PtIr3GeSi3 (Pm) / SCAN / density of states within about 0.2 eV of the Fermi level 0.234 states/eV per atom
HfTaNb2N4 (P2/m), at a pressure of 5 GPa / DFT-r2SCAN / density of states within about 0.2 eV of the Fermi level 0.374 states/eV per atom
CoIrAl2 (P4/mmm) / BLYP / density of states within about 0.2 eV of the Fermi level 0.315 states/eV per atom / mean Fermi velocity 4.062 10⁵ m/s / spin polarisation near the Fermi level 17.22 % / largest spin moment on one atom 0.257 μB
YCu2PS2 (I4/mmm) / DFT-PBE / density of states within about 0.2 eV of the Fermi level 0.857 states/eV per atom
CoPd2Si6 (Immm) / SCAN / density of states within about 0.2 eV of the Fermi level 0.168 states/eV per atom
BaCaNb2O6 (P4/mmm) / SCAN (remark: doubtful) / density of states within about 0.2 eV of the Fermi level 0.248 states/eV per atom
HfVN2 (P-6m2) / DFT-PBE / density of states within about 0.2 eV of the Fermi level 0.463 states/eV per atom / mean Fermi velocity 3.158 10⁵ m/s / shear modulus (Hill average) 139.3 GPa / Young's modulus (Hill average) 356.5 GPa / elastic constant C11 468.3 GPa / elastic constant C12 166.1 GPa
KNaFe4As4 (Cmmm), spins ferromagnetic / DFT-PBE / density of states within about 0.2 eV of the Fermi level 0.859 states/eV per atom / spin polarisation near the Fermi level -61.14 % / largest spin moment on one atom 0.939 μB
Cu3Al4 (C2/m) / DFT (LDA) / density of states within about 0.2 eV of the Fermi level 0.347 states/eV per atom
1T-platinum diselenide / LDA+SOC / density of states within about 0.2 eV of the Fermi level 0.230 states/eV per atom / mean Fermi velocity 3.466 10⁵ m/s
CsCl-type iron monoaluminide, biaxial ε∥ = +1.6%, (001) plane / DFT (LDA) / density of states within about 0.2 eV of the Fermi level 1.043 states/eV per atom / mean Fermi velocity 3.204 10⁵ m/s / spin polarisation near the Fermi level -74.51 % / largest spin moment on one atom 0.764 μB / energy relative to the unstrained cell 5.568 meV/atom / mean in-plane stress, positive in tension 4.544 GPa; vs measured: unstrained FeAl (Pm-3m): ordered moment = 0 μB (for Fe)
BiSn (Fm-3m) / DFT-PBE (remark: doubtful) / density of states within about 0.2 eV of the Fermi level 0.615 states/eV per atom / mean Fermi velocity 12.62 10⁵ m/s
Hg3Bi2 (P-3m1) / PW91 / density of states within about 0.2 eV of the Fermi level 0.315 states/eV per atom
FeB-type hafnium monosilicide (Pnma), +1.5% biaxial strain parallel to (001), zero out-of-plane strain / DFT-PBEsol / density of states within about 0.2 eV of the Fermi level 0.225 states/eV per atom / mean in-plane stress, positive in tension 5.315 GPa
ZrMg (Pm-3m) / DFT-PBE / density of states within about 0.2 eV of the Fermi level 0.622 states/eV per atom / mean Fermi velocity 3.004 10⁵ m/s
copper indium diselenide (R3m), +2% [11-20] uniaxial strain / DFT-PBEsol / density of states within about 0.2 eV of the Fermi level 0.127 states/eV per atom / energy relative to the unstrained cell 1.653 meV/atom / uniaxial stress, positive in tension 1.131 GPa
Fe2CoNi2 (I4mm) / DFT-PBEsol / density of states within about 0.2 eV of the Fermi level 0.905 states/eV per atom / spin polarisation near the Fermi level -52.44 % / largest spin moment on one atom 2.511 μB
Nb3B4 (Immm) / PW91 / density of states within about 0.2 eV of the Fermi level 0.305 states/eV per atom
NbCrSe2 (P-6m2), +2% biaxial strain in the (10-10) plane / RPBE (remark: not the ground state) / density of states within about 0.2 eV of the Fermi level 0.412 states/eV per atom / mean Fermi velocity 3.255 10⁵ m/s / spin polarisation near the Fermi level 36.34 % / largest spin moment on one atom 3.773 μB
Ti2IrNi (Fm-3m) / revPBE / density of states within about 0.2 eV of the Fermi level 0.973 states/eV per atom / mean Fermi velocity 3.136 10⁵ m/s
titanium monoselenide (P6_3/mmc), biaxial ε∥ = -1.2%, (0001) plane / rev-vdW-DF2 / density of states within about 0.2 eV of the Fermi level 0.556 states/eV per atom / energy relative to the unstrained cell 2.896 meV/atom / mean in-plane stress, positive in tension -2.254 GPa
tetragonal CrB (I41/amd) / rev-vdW-DF2 / density of states within about 0.2 eV of the Fermi level 0.522 states/eV per atom
GeSiCSn (Pmm2) / DFT-PBEsol / density of states within about 0.2 eV of the Fermi level 0.270 states/eV per atom / mean Fermi velocity 8.358 10⁵ m/s
RuNiGe2 (Pmc2_1) / LAK / density of states within about 0.2 eV of the Fermi level 0.233 states/eV per atom
Sr2ZrNbO6 (P4/mmm), at a pressure of 1.5 GPa / DFT-PBE / density of states within about 0.2 eV of the Fermi level 0.212 states/eV per atom
praseodymium cuprate (I4/mmm) / revTPSS / density of states within about 0.2 eV of the Fermi level 1.027 states/eV per atom / spin polarisation near the Fermi level 92.74 % / largest spin moment on one atom 1.701 μB; vs measured: ordered moment = 0.4 μB (for Cu, neutron diffraction)
PtAgCuAl (Pmmm), at a pressure of 6 GPa / DFT-PBEsol / density of states within about 0.2 eV of the Fermi level 0.361 states/eV per atom / mean Fermi velocity 7.143 10⁵ m/s
NbPF (Cmmm) / DFT-PBE / density of states within about 0.2 eV of the Fermi level 0.449 states/eV per atom
ZrTi2N3 (P-3m1), biaxial ε∥ = -3%, (10-10) plane / DFT-PBEsol / density of states within about 0.2 eV of the Fermi level 0.347 states/eV per atom / energy relative to the unstrained cell 34.80 meV/atom / mean in-plane stress, positive in tension -18.74 GPa
TaWO4 (P-6m2), biaxial ε∥ = +0.75%, (0001) plane / r2SCAN+SOC / density of states within about 0.2 eV of the Fermi level 0.471 states/eV per atom
SnReS4 (P2/m), at a pressure of 6 GPa / rSCAN (remark: doubtful: the average over energy may be far from the value at the Fermi level itself, and can even change the other way) / density of states within about 0.2 eV of the Fermi level 0.567 states/eV per atom
vanadium aluminum carbide MAX phase (P6_3/mmc), +2.4% axial strain along [11-20] at fixed cross-section / LAK / density of states within about 0.2 eV of the Fermi level 0.547 states/eV per atom